rSCAN predicts that ordered In$_{0.25}$Al$_{0.75}$Sb [R3m, No. 160] has a cell volume per atom of 31 Å³/atom. In the lab, unstrained Ag (P63/mmc) shows a volume of 17.81 Å³/atom (diffraction). GFN1-xTB (tight binding) predicts that hcp elemental silver [P6$_3$/mmc, No. 194] (+1% equibiaxial strain in (0001)) has a cell volume per atom of 19 Å³/atom. When V (Im-3m) is measured, the volume is 13.89 Å³/atom (diffraction). DFT-PBE gives body-centered cubic vanadium a cell volume per atom of 13 Å³/atom. PET-OMAD-S (machine-learned potential) predicts that SrRu$_2$P$_2$ [I4/mmm, No. 139] has a cell volume per atom of 18 Å³/atom. DFT (LDA) predicts that Mg$_4$Ag$_4$Sb$_3$As [P$\bar{4}$3m, No. 215] has a cell volume per atom of 21 Å³/atom. As measured, ZnIn2S4 (Fd-3m) has a volume of 21.21 Å³/atom (diffraction). DFT-PBE gives cubic ZIS a cell volume per atom of 22 Å³/atom. In experiments on ZnS (P63mc), the volume is 19.81 Å³/atom (4-layer polytype, diffraction). PET-OMAD-S (machine-learned potential) predicts that 4H-ZnS [P63mc] has a cell volume per atom of 19 Å³/atom. Measurements on Nb3In (Pm-3n) find a volume of 18.64 Å³/atom (diffraction). DFT-PBEsol predicts that beta-W-type Nb$_3$In has a cell volume per atom of 18 Å³/atom. Experimentally, unstrained SiO2 (P3221) has a volume of 12.56 Å³/atom (298 K, diffraction). Vashishta (force field) predicts that beta-cristobalite silicon dioxide [I$\bar{4}$2d, No. 122] (-1% equibiaxial strain in (001)) has a cell volume per atom of 14 Å³/atom. DFT (LDA) predicts that ordered Zn$_{0.75}$Cd$_{0.25}$O [Pm$\bar{3}$m, No. 221] has a cell volume per atom of 10 Å³/atom. PET-OMAD-S (machine-learned potential) predicts that ordered Ta$_{0.5}$Nb$_{0.5}$C [R$\bar{3}$m, No. 166] has a cell volume per atom of 11 Å³/atom. Experiment gives BeSO4 (I-4) a volume of 11.59 Å³/atom (diffraction). PET-MAD-S 1.6 (machine-learned potential) gives beryllium sulphate (BeSO$_4$) [I$\bar{4}$, No. 82] a cell volume per atom of 12 Å³/atom. Experimentally, YS (Fm-3m) has a volume of 20.65 Å³/atom (diffraction). DFT-PBE gives rock-salt YS [Fm-3m] a cell volume per atom of 21 Å³/atom. GFN1-xTB (tight binding) predicts that L12 trinickel silicide (6 GPa) has a cell volume per atom of 12 Å³/atom. DFT-PBEsol gives GaAl$_2$As$_2$Sb [I$\bar{4}$m2, No. 119] a cell volume per atom of 25 Å³/atom. DFT-PBEsol predicts that ordered Ge$_{0.5}$Si$_{0.5}$C [P$\bar{4}$m2, No. 115] (uniaxial strain ε = -0.5% along [001]) has a cell volume per atom of 11 Å³/atom. DFT-PBEsol predicts that Al4SbAs3 [P-43m] has a cell volume per atom of 24 Å³/atom. Experimentally, Sr2Si (Pnma) has a volume of 33.35 Å³/atom (diffraction). DFT-PBEsol gives Sr2Si [Pnma] a cell volume per atom of 32 Å³/atom. PET-OMAD-S (machine-learned potential) predicts that B3N2Sb [I-4m2] has a cell volume per atom of 10 Å³/atom. DFT (LDA) predicts that lanthanum lutetium oxide (LaLuO$_3$) [P$\bar{6}$m2, No. 187] has a cell volume per atom of 19 Å³/atom. As measured, AuZn (Pm-3m) at ambient pressure has a volume of 15.58 Å³/atom (diffraction). DFT-PBE predicts that B2 AuZn (5 GPa) has a cell volume per atom of 15 Å³/atom. DFT-PBEsol predicts that Ru3Ni [P-6m2] has a cell volume per atom of 13 Å³/atom. DFT (r2SCAN) gives TiHfCN [P3m1, No. 156] a cell volume per atom of 11 Å³/atom. Experimentally, unstrained SrS (Fm-3m) has a volume of 27.26 Å³/atom (diffraction). optB88-vdW gives rock salt strontium sulphide (uniaxial strain ε = +1.2% along [111]) a cell volume per atom of 28 Å³/atom. Experiment gives unstrained ZrB2 (P6/mmm) a volume of 10.18 Å³/atom (diffraction). DFT (r2SCAN) gives AlB2-type ZrB2 [P6/mmm] (-0.8% uniaxial strain along [11-20]) a cell volume per atom of 10 Å³/atom. PET-OMAD-S (machine-learned potential) gives Ag$_2$CuIn [P$\bar{6}$m2, No. 187] a cell volume per atom of 17 Å³/atom. DFT-PBEsol predicts that ordered SrTe$_{0.5}$S$_{0.5}$ [P4/mmm, No. 123] has a cell volume per atom of 32 Å³/atom. vdW-DF-cx predicts that Cu$_2$AgSn [P$\bar{6}$m2, No. 187] has a cell volume per atom of 18 Å³/atom. DFT (r2SCAN) predicts that In$_2$Sn [Fm$\bar{3}$m, No. 225] has a cell volume per atom of 31 Å³/atom. When CdTe (F-43m) is measured, the volume is 34.01 Å³/atom (diffraction). DFT-PBEsol gives zinc blende cadmium telluride [F$\bar{4}$3m, No. 216] a cell volume per atom of 34 Å³/atom. In experiments on CsHgF3 (Pm-3m), the volume is 19.09 Å³/atom (diffraction). WC gives cubic perovskite CsHgF$_3$ a cell volume per atom of 19 Å³/atom. DFT-PBE predicts that Mo$_2$SiP [P$\bar{6}$m2, No. 187] has a cell volume per atom of 15 Å³/atom.